Calculated properties

trigonal Zn2SSe [P3m1], +2% biaxial strain in the (0001) plane / DFT (PBE) / hole mass (harmonic mean over directions) 0.351 m_e
tetragonal Zr2SrBaO6 [P4/mmm], +1.5% biaxial strain in the (001) plane / DFT (PBE) / mean electron effective mass 0.50 electron masses
rhombohedral GaIn6As7 [R3m] / SevenNet-0 (machine-learned potential) / lowest optical phonon at the zone centre (negative if imaginary) 21.71 cm⁻¹
hcp Ag [P63/mmc], -1% biaxial strain in the (0001) plane / revPBE+D3(BJ) / volume 16.5 Å³ per atom [experiment: unstrained Ag (P63/mmc): volume = 17.81 Å³/atom (diffraction)]
nickel metavanadate, isolated sheet, +1% biaxial strain in its plane / DFT (PBEsol) (remark: doubtful) / mean electron effective mass 3.34 electron masses
monoclinic GeSi2N4 [Cc], -3% uniaxial strain along [001] / DFT (PBEsol) / computed smallest direct gap 3.425 eV
rhombohedral Bi2Te2Se [R-3m], -2% biaxial strain in the (0001) plane / GFN1-xTB (tight binding) / volume 28.2 Å³ per atom
Hf3Zr [Pmm2] / WC / density of states within about 0.2 eV of the Fermi level 0.834 states/eV per atom / mean Fermi velocity 3.245 10⁵ m/s
tetragonal Hf2SrBaO6 [P4/mmm], -1.5% biaxial strain in the (001) plane / DFT (PBEsol) / computed smallest direct gap 3.794 eV
trigonal Hf3TaSe2Te6 [P3m1] / vdW-DF2 / density of states within about 0.4 eV of the Fermi level 0.455 states/eV per atom
Al2B2N3P [P3m1] / HSE06@PBE / computed smallest direct gap 2.223 eV
orthorhombic cupric fluoride [Pbca], -1% uniaxial strain along [100] / r2SCAN+D3(BJ) / computed smallest direct gap 1.791 eV
Pt4SeS7, isolated sheet, +2% biaxial strain in its plane / GLLB-SC / computed smallest direct gap 2.595 eV
rhombohedral Al2Sc2YN5 [R3m], R3m order with 20% unlike pairs / PET-OMAD-S (machine-learned potential) / volume 10.6 Å³ per atom
trigonal GaAl4InN6 [P3m1], +1% biaxial strain in the (10-10) plane / DFT-LDA / lattice constant c 15.62 Å / density 4.603 g/cm³ / mean distance to the nearest neighbour 1.911 Å / shortest distance from In to its first shell of neighbours 2.056 Å / longest distance from In to its first shell of neighbours 2.182 Å / strain normal to the (10-10) plane -0.672 %
hexagonal WScC2 [P6_3/mmc] / BLYP / density of states within about 0.2 eV of the Fermi level 0.711 states/eV per atom